Calculated properties

crystal, space group, case, observed, functional, remark, average volume per atom [Å3/atom]
Hf4MnFe3, No. 123, pressure: 4 GPa, -, optPBE-vdW, -, 15
CoPt2Ni8, C2/m, -0.5% biaxial strain in the (010) plane, -, PET-OMat-S (machine-learned potential), -, 12
K2SI3Br3, No. 42, "(001) biaxial strain, ε = +0.8%", -, PET-OMat-S (machine-learned potential), -, 37
Sc4RuIr, No. 97, pressure: 4 GPa, -, HSE06, -, 19
PbCd4S5, No. 44, -, -, PET-MAD-S 1.6 (machine-learned potential), -, 27
ZrNbMnFe, No. 216, -, -, HSE06, -, 15
FePd8Cu2, No. 12, -, -, GGA-PBEsol, -, 14
stannite Cu2HgSiTe4, I-42m, +1% uniaxial strain along [100], -, r²SCAN, -, 28
zinc metasilicate ilmenite, -, "(10-10) biaxial strain, ε = -1%", unstrained ZnSiO3 (C2/c): volume 11.05 Å³/atom (diffraction), GGA-PBEsol, -, 9
zinc telluride, No. 186, "initial symmetry P63mc, configuration 2", ZnTe (F-43m): volume 28.22 Å³/atom (diffraction), PET-OMAD-S (machine-learned potential), -, 28
Na4CdAs2, No. 166, -, -, optB88-vdW, -, 28
TaAg8, No. 139, pressure: 8 GPa, -, GFN1-xTB (tight binding), -, 17
LuPd5Al2, I4/mmm, -, -, r²SCAN, -, 15
gadolinium pyrosilicate, No. 12, -, Gd2Si2O7 (P-1): volume 12.29 Å³/atom (diffraction), HSE12, -, 13
Ca2FeRu3Si2P2, No. 8, -, -, GGA-PBEsol, -, 16
SrY2S3, P-3m1, started as P-3m1 (form 2), -, r²SCAN, -, 23
Mg2CrTaN4, No. 10, -, -, SevenNet-0 (machine-learned potential), -, 10
Rb2CuTlF6, Fm-3m, -, -, GGA-PBEsol, -, 16
Ti2Pt3, Cmcm, +2.4% uniaxial strain along [001], -, r²SCAN, -, 16
Cs2Tl2NiPdSe4, No. 25, -, -, r²SCAN, -, 30
rock-salt titanium carbide, No. 225, -, volume 10.13 Å³/atom (diffraction), SCAN, -, 10
CS2, Cmce, at 4 GPa, -, r²SCAN+rVV10, -, 20
beryllium telluride, No. 216, "(111) biaxial strain, ε = -0.8%", -, GGA-PBEsol, -, 22
V4Pd4AgAu3, No. 5, "(001) biaxial strain, ε = +1%", -, GGA-PBEsol, doubtful, 15